DFT results

Compound  Space group  Functional  Remark  Result  experiment
GdPt2  I41/amd  r2SCAN meta-GGA  the magnetic order is undecided  largest local moment 7.03 Bohr magnetons; magnetisation μ0M 0.00 T; spin polarization ratio at the Fermi energy (absolute value) 0.0 %; energy advantage of parallel spin alignment over the best alternative arrangement -4 meV per magnetic atom  GdPt2 (Fd-3m): net moment 2.33 μB/atom (roughly, by magnetic measurements)
Cs3F9V2  Ama2  r2SCAN+U  -  largest local moment 1.47 Bohr magnetons; magnetisation μ0M 0.00 T; energy advantage of parallel spin alignment over the best alternative arrangement -8 meV per magnetic atom  -
Ta2VCo3  P63/mmc  r2SCAN meta-GGA  the magnetic order is undecided  largest local moment 0.31 Bohr magnetons; magnetisation μ0M 0.19 T; spin polarization ratio at the Fermi energy (absolute value) 26 %; energy advantage of parallel spin alignment over the best alternative arrangement 2.4 meV per magnetic atom  -
Co2Hf2O11Ta2  P-1  DFT (PBE)  -  largest local moment 2.35 Bohr magnetons; magnetisation μ0M 0.00 T; energy advantage of parallel spin alignment over the best alternative arrangement -37 meV per magnetic atom  -